Formula  Space group  System  Functional  Remark  Result  observed
Mg2HgMnTe4  P3m1  -  SCAN  not the ground state  largest spin moment on one atom 4.351 μB  -
rhombohedral AuIn₂Bi  #160  -  SevenNet-0 (machine-learned potential)  -  lowest optical phonon at the zone centre (negative if imaginary) 37.47 cm⁻¹  -
Cu2MoCl6  R3  -  HSE06+D3(BJ)  -  largest spin moment on one atom 1.765 μB  -
monoclinic bismuth dioxide  #15  ε_biax = +3% in the (001) plane, all other strains zero  r²SCAN  -  electron effective mass 0.85 electron masses  -
Sc4Ag2InAl  R-3m  -  PET-OMat-S (machine-learned potential)  -  lowest optical phonon at the zone centre (negative if imaginary) 51.46 cm⁻¹  -
tetragonal ZnSc₂GeN₄  #121  -  r²SCAN  -  volume 13.0 Å³ per atom  -
FeCo3Pt3  Cm  -  MACE-MPA-0 (machine-learned potential)  -  volume 13.4 Å³ per atom  -
Ag2CuSn2  I4/mmm  -  LDA  doubtful: it includes the strain energy of another functional's geometry  formation energy 0.09 eV per atom  -
Mn2FeGe3  Cmmm  -  LDA  -  magnetocrystalline anisotropy per volume (positive for an easy axis) -0.648 MJ/m³; orbital moment of the most magnetic element 0.029 μB; Poisson's ratio (Hill average) 0.264; longitudinal speed of sound in a polycrystal 6.310 km/s; transverse speed of sound in a polycrystal 3.573 km/s; elastic Debye temperature 493.0 K  -
geikielite (MgTiO3)  R-3  -4.5% uniaxial strain along [0001]  rigid-ion Morse (force field)  -  volume 10.3 Å³ per atom  unstrained MgTiO3 (R-3): volume = 10.26 Å³/atom (diffraction)
monoclinic InGaB₂P₄  #5  C2 ordered phase  HSE06  -  formation energy -0.10 eV per atom  -
monoclinic Zn₄Pd₆SnPb  #12  at the lattice parameters of Mg₄Pd₆SnPb  rev-vdW-DF2  -  calculated band gap 0.00 eV  -
monoclinic IrAuS₄  #10  -  PBEsol  -  bulk modulus 64 GPa  -
GaAlSe3  Cmc21  +2.4% biaxial strain in the (010) plane  r2SCAN+D3(BJ)  -  hole mass (harmonic mean over directions) 0.521 m_e; energy relative to the unstrained cell 11.90 meV/atom; mean in-plane stress, positive in tension 3.441 GPa  -
rhombohedral MgCdZn₂S₄  #160  biaxial ε∥ = -0.75%, (0001) plane  PET-OMAD-S (machine-learned potential)  -  energy relative to the unstrained cell 0.834 meV/atom; mean in-plane stress, positive in tension -0.855 GPa  -
rhombohedral strontium zirconate  #161  at the lattice parameters of SrTiO₃  r²SCAN  doubtful  calculated smallest direct gap 4.705 eV  -
orthorhombic CFN  #44  -  HSE06+D3  doubtful: two programs disagree under rVV10  volume 17.0 Å³ per atom  -
orthorhombic IrPt₂Cu₃  #47  -  r²SCAN  -  elastic Debye temperature 296.5 K  -
tetragonal Na₂MgSnS₄  #121  -  r²SCAN  -  elastic constant C33 117.1 GPa; elastic constant C44 7.13 GPa; Poisson's ratio (Hill average) 0.335; longitudinal speed of sound in a polycrystal 4.006 km/s; transverse speed of sound in a polycrystal 1.996 km/s; elastic Debye temperature 238.6 K  -
Pd2BiTe  P-6m2  -2.4% uniaxial strain along [1-100]  HSE06  -  calculated band gap 0.00 eV  -
monoclinic Y₄Au₄SiGe₃  #8  biaxial ε∥ = +1.2%, (010) plane  HSE06  -  density of states within about 0.4 eV of the Fermi level 0.329 states/eV per atom; energy relative to the unstrained cell 2.950 meV/atom; mean in-plane stress, positive in tension 1.837 GPa  -
monoclinic MoIrNi  #11  biaxial ε∥ = -1%, (001) plane  HSE06  -  volume 13.1 Å³ per atom  -
tetragonal In₂GaAl₂N₅  #119  -  PBEsol  -  electron effective mass 0.15 electron masses  -
tetragonal Sn₅Si₃  #115  -  MACE-MPA-0 (machine-learned potential)  -  lowest optical phonon at the zone centre (negative if imaginary) 29.84 cm⁻¹  -